Computed values

FePO₄ (iron phosphate) (Cmcm)
functional: r2SCAN+rVV10
maximum local magnetic moment: 3.89 μB
magnetic polarization J: 0.00 T
lowest energy among non-FM spin configurations, referenced to FM: -37 meV per magnetic atom
measured: FePO4 (Pnma): ordered moment 4.15 μB (for Fe, at 2 K, by neutron diffraction, on a powder)

HgSeS₂ (C2/c)
functional: DFT (r2SCAN)
remark: the crystal is unstable
energy release (−ΔE) on reactive uptake of O₂: 3.53 eV per molecule

CrTaSrB₆ (Imm2)
functional: DFT (r2SCAN)
maximum local magnetic moment: 1.38 μB
magnetic polarization J: 0.00 T
Fermi-level spin polarization magnitude: 0.0 %
lowest energy among non-FM spin configurations, referenced to FM: -16.3 meV per magnetic atom

NaFeO₂ (sodium ferrite) (Fd3̄m), gap: own, wavelength: 589, thickness: 500
functional: r2SCAN+U with independent particles and r2SCAN+U's gap, at long wavelengths
static refractive index in the independent-particle approximation: 2.15
IPA birefringence Δn(0) in the static limit: 0.009